Compound & Space group & Case & Method & Remark & Result & experiment \\
\hline
sillimanite (Al2SiO5) & - & v_Al[0] (4-fold site), 32-atom cell, from the pure elements & GGA-PBE & - & energy of formation 12.33 eV & - \\
rhombohedral Sb & R-3m & As_Sb, 1 in 32 & r2SCAN meta-GGA & doubtful & density of electronic states g(E) within roughly 0.4 eV on either side of the Fermi level 0.141 states/eV per atom & - \\
W2SSe3 & P3m1 & - & rev-vdW-DF2 & - & lattice constant a 3.268 Å; c-axis lattice parameter 12.92 Å & - \\
(1 1 0) orthorhombic Ru2PtNi surface & Pmmm & 4.3 Å film & r2SCAN meta-GGA & - & γ_surf 2.03 J/m² & - \\
Pt3Te2Se4 & - & nanosheet & rev-vdW-DF2 & - & electron affinity χ 4.25 eV & - \\
rhombohedral TaSi4C5 & R3m & v_C[0] (site 2 of 5), 40-atom cell & GGA-PBEsol & - & mean outward NN displacement Δr around the defect -0.149 Å; max. displacement of host atoms 0.186 Å & - \\
diamond cubic Si & Fd-3m & neutral F interstitial, 32-atom cell, from the pure elements & GGA-PBEsol & - & energy of formation -1.56 eV & - \\
(10-10) hexagonal PtPdSi surface & P-62m & 11.1 Å film & GGA-PBEsol & - & γ_surf 1.85 J/m² & - \\
Si7C & P-43m & - & GFN1-xTB (tight binding) & - & density of electronic states g(E) within roughly 0.4 eV on either side of the Fermi level 0.212 states/eV per atom & - \\
(0 0 1) cubic MoSi surface & P213 & 9.8 Å film & GGA-PBE & - & work function 4.13 eV & - \\
(1 0 0) α-cristobalite SiO2 surface & - & 5.1 Å film & GGA-PBE & - & ionization potential 8.51 eV & SiO2 (amorphous): ionisation energy 9.4 eV \\
(0 0 1) theta-Al2O3 surface & C2/m & 5.5 Å film & GGA-PBE & - & electron affinity χ 3.57 eV & Al2O3 (phase not stated): electron affinity 1.35 eV \\
orthorhombic ordered Sn0.5Ge0.5Se & Pmc21 & nanosheet, 3 layers & DFT-LDA & doubtful & ionization potential 5.02 eV & - \\
YTiSi & P4/nmm & - & r2SCAN meta-GGA & doubtful: it includes the strain energy of another functional's geometry & E_form -0.75 eV/atom & - \\
HfGeSi4N8 & Pm & - & MACE-MPA-0 (machine-learned potential) & - & E_form -0.97 eV/atom & - \\
rhombohedral Ag2TaSbO6 & R-3 & - & GGA-PBEsol & - & theoretical electronic band gap 1.45 eV & - \\
orthorhombic InGaAl4P6 & C222 & - & PW91 & doubtful: it includes the strain energy of another functional's geometry & E_form -0.55 eV/atom & - \\
(0 1 0) orthorhombic CdHgZnTe3 surface & Imm2 & 6.9 Å film & GGA-PBE & - & electron affinity χ 3.97 eV & - \\
(1 1 1) cubic GdPt3 surface & Pm-3m & 9.4 Å film & GGA-PBEsol & - & work function 4.29 eV & - \\
(1 0 0) orthorhombic Nb2WRuN3 surface & Imm2 & 4.2 Å film & GGA-PBEsol & - & average distance from each atom to its closest neighbor 2.049 Å; film thickness measured between the outermost atomic centers 2.464 Å; smallest interatomic separation 1.978 Å & - \\
(1 0 0) Cu2Sb-type MnAlGe surface & P4/nmm & 9.6 Å film & GGA-PBEsol & - & γ_surf 1.66 J/m² & - \\
HfZrCN & P4/mmm & neutral H interstitial, 32-atom cell, from the pure elements & GGA-PBE & - & energy of formation 1.49 eV & - \\
(1 1 0) tetragonal CoCuAl surface & I4mm & 8.0 Å film & WC & doubtful: it includes the strain energy of another functional's geometry & γ_surf 2.19 J/m² & - \\
Zn & - & (0001) film, about 7 Å thick, with Ga for the outermost Zn & PBEsol+SOC & - & work function 3.79 eV & - \\
(11-20) rhombohedral BaHfN2 surface & R3m & 9.1 Å film & HSE06 hybrid DFT & - & ionization potential 3.37 eV & - \\
monoclinic GaAl5As6 & Cm & - & r2SCAN meta-GGA & - & theoretical width of the largest electronic gap close to E_F 1.844 eV; theoretical electronic gap between occupied and empty levels 1.844 eV & - \\
orthorhombic ordered Cd0.25Zn0.75S0.5Se0.5 & Cmm2 & - & HSE06@PBE & - & theoretical width of the largest electronic gap close to E_F 2.325 eV; theoretical electronic gap between occupied and empty levels 2.325 eV & - \\
tetragonal ordered AgI0.5Br0.5 & P4/mmm & - & AM05 & - & E_mix (ref. AgBr and AgI, both Fm-3m) 3.229 meV/atom & - \\
β-NaFeO2-type MgSiN2 & - & Li_Mg, 1 in 8 & vdW-DF-C09 & doubtful: it includes the strain energy of another functional's geometry & substitutional energy 2.47 eV & - \\
hexagonal NiAl & P6/mmm & - & EAM (force field) & - & mean atomic volume 13.6 A^3/atom & NiAl (Pm-3m): volume 11.96 Å³/atom (diffraction) \\
fcc Cu & - & O_i[0], 27-atom cell & GGA-PBE & - & max. displacement of host atoms 0.164 Å & - \\
tetragonal SrCaAsBr & P4/mmm & - & GGA-PBEsol & - & K_0 41 GPa & - \\